Formula & Symmetry & System & Functional & Remark & Result & lab value \\
\hline
Sr$_5$Se$_4$Te & Immm & - & AM05 & - & calculated smallest valence-to-conduction band gap at the same k-point 2.077 eV & - \\
ZrSn$_2$S$_5$Se & P3m1 & at the lattice parameters of TiSn$_2$S$_5$Se & HSE06+D3(BJ) & - & calculated smallest valence-to-conduction band gap at the same k-point 1.896 eV & - \\
Ba$_2$TiPtO$_6$ & Fm$\bar{3}$m & - & HSE06 hybrid DFT & - & calculated smallest valence-to-conduction band gap at the same k-point 2.464 eV & - \\
GeS2 & P42/nmc & - & HSE06+D3(BJ) & - & calculated smallest valence-to-conduction band gap at the same k-point 2.556 eV & - \\
Ag$_2$GaBSSe$_3$ & P1 & -1% (001) biaxial strain & HSE06 hybrid DFT & - & calculated smallest valence-to-conduction band gap at the same k-point 2.218 eV & - \\
InGaS$_2$Se & Cmc2$_1$ & uniaxial strain ε = -1.5% along [010] & GW (G0W0@r²SCAN) & - & calculated smallest valence-to-conduction band gap at the same k-point 2.648 eV & - \\
NbFe$_2$In & Fm$\bar{3}$m & +1% (110) biaxial strain & HSE06 hybrid DFT & - & calculated smallest valence-to-conduction band gap at the same k-point 1.617 eV; strain energy 3.765 meV atom⁻¹; half-trace of the in-plane stress tensor (compression negative) 4.229 GPa & - \\
SnSe (stannous selenide) & P3m1 & - & mBEEF & doubtful: the gap is so narrow that the bands may be crossed or inverted & calculated smallest valence-to-conduction band gap at the same k-point 1.063 eV & SnSe (orthorhombic (GeS-type, Pnma)): smallest direct gap = 1.07 eV (single crystal, 20 K, photoreflectance) \\
Ba$_4$SnSiO$_8$ & Pm & - & r²SCAN+rVV10 & - & calculated smallest valence-to-conduction band gap at the same k-point 3.959 eV & - \\
GeSiC$_2$ & P$\bar{4}$m2 & pressurized to 4 GPa & DFT (PBEsol) & - & calculated smallest valence-to-conduction band gap at the same k-point 1.751 eV & - \\
Bi$_2$Ge$_2$O$_7$ & C2/m & - & B3PW91 & - & calculated smallest valence-to-conduction band gap at the same k-point 3.522 eV & - \\
Al3PAsSb & Cm & - & TASK & - & calculated smallest valence-to-conduction band gap at the same k-point 1.715 eV & - \\
two-layer pseudowollastonite (monocalcium silicate) & C2/c & - & BEEF-vdW & - & calculated smallest valence-to-conduction band gap at the same k-point 5.142 eV & - \\
Cs2Ac2SeS3 & Pm & +1.6% uniaxial strain along [100], other dimensions held & DD-RSH-CAM & - & calculated smallest valence-to-conduction band gap at the same k-point 4.287 eV & - \\
TeSe$_2$ & R$\bar{3}$m & uniaxial strain ε = +1% along [1$\bar{1}$00] & r²SCANh & doubtful & calculated smallest valence-to-conduction band gap at the same k-point 0.509 eV & - \\
CoAsO4 & C2/m & at 2 GPa & GW (G0W0@r²SCAN) & - & calculated smallest valence-to-conduction band gap at the same k-point 3.197 eV & - \\
sphalerite (zinc monosulfide) & - & - & HISS & - & calculated smallest valence-to-conduction band gap at the same k-point 3.921 eV & band gap = 3.84 eV (β, zincblende) \\
cubic perovskite CsMgCl3 & Pm-3m & - & evGW0@r²SCAN & - & calculated smallest valence-to-conduction band gap at the same k-point 7.767 eV & CsMgCl3 (P63/mmc): band gap = 8.5 eV \\
AlNbO$_4$ (aluminum orthoniobate) & Cmmm & - & HSE06 hybrid DFT & - & calculated smallest valence-to-conduction band gap at the same k-point 3.054 eV; harmonic average of the effective mass of holes over crystal directions 1.572 mₑ; G$_{VRH}$ 130.6 GPa; Hill-averaged Young's modulus 329.9 GPa; Poisson's ratio (Voigt–Reuss–Hill average) 0.263; longitudinal wave speed c$_L$ in a polycrystal 9.041 km/s & - \\
Ba3Lu4O9 & R3 & - & HSE06 hybrid DFT & - & calculated smallest valence-to-conduction band gap at the same k-point 4.997 eV & band gap = 5.64 eV (powder, diffuse reflectance) \\
Ba$_4$Se$_3$Te & I4/mmm & +1% strain along [110], no Poisson relaxation & DFT (PBEsol) & - & calculated smallest valence-to-conduction band gap at the same k-point 1.703 eV & - \\
Mg$_2$HgZnS$_4$ & P3m1 & pressurized to 4 GPa & HSE06 hybrid DFT & - & calculated smallest valence-to-conduction band gap at the same k-point 2.288 eV & - \\
brownmillerite-type Sr$_2$In$_2$O$_5$ & - & - & DFT (PBEsol) & - & calculated smallest valence-to-conduction band gap at the same k-point 0.997 eV & - \\
SrZnO$_2$ (strontium zincate) & R$\bar{3}$m & -1.2% (0001) biaxial strain & HSE06 hybrid DFT & - & calculated smallest valence-to-conduction band gap at the same k-point 4.432 eV; strain energy 1.862 meV atom⁻¹; half-trace of the in-plane stress tensor (compression negative) -1.175 GPa & SrZnO2 (Pnma): band gap = 3.95 eV (nanostructure, optical absorption edge) \\
rhombohedral CaRaSe2 & R-3m, rhombohedral & keeping the RaPbSe2 lattice & HSE06 hybrid DFT & - & calculated smallest valence-to-conduction band gap at the same k-point 3.169 eV & - \\
Pb$_4$Hg$_2$Se$_4$TeS & Cm & at the lattice parameters of Cd$_4$Hg$_2$Se$_4$TeS & HSE06 hybrid DFT & - & calculated smallest valence-to-conduction band gap at the same k-point 1.003 eV & - \\
Zn$_4$SSe$_3$ & I$\bar{4}$2m & +2% strain along [001], no Poisson relaxation & HSE06 hybrid DFT & - & calculated smallest valence-to-conduction band gap at the same k-point 2.501 eV & - \\
GaIn2BP4 & Pm & - & rev-vdW-DF2 & - & calculated smallest valence-to-conduction band gap at the same k-point 0.480 eV & - \\
delafossite CuAlO2 & R-3m & +0.5% biaxial strain in the (10-10) plane & HSE06 hybrid DFT & - & calculated smallest valence-to-conduction band gap at the same k-point 4.011 eV & - \\
Al2Se3 & R-3c & on the lattice of Cr2Se3 & HSE06 hybrid DFT & - & calculated smallest valence-to-conduction band gap at the same k-point 2.541 eV & unstrained Al2Se3 (wurtzite, P63mc): band gap = 3.1 eV (298 K) \\
OCl$_2$ & I4$_1$/amd & - & GW (G0W0@r²SCAN) & - & calculated smallest valence-to-conduction band gap at the same k-point 3.909 eV & - \\
2H-tungsten(IV) selenide & P6$_3$/mmc & +4.5% shear deformation between [1$\bar{1}$00] and [11$\bar{2}$0] & DFT-LDA & - & calculated smallest valence-to-conduction band gap at the same k-point 1.597 eV & unstrained WSe2 (2H, P63/mmc): smallest direct gap = 1.73 eV \\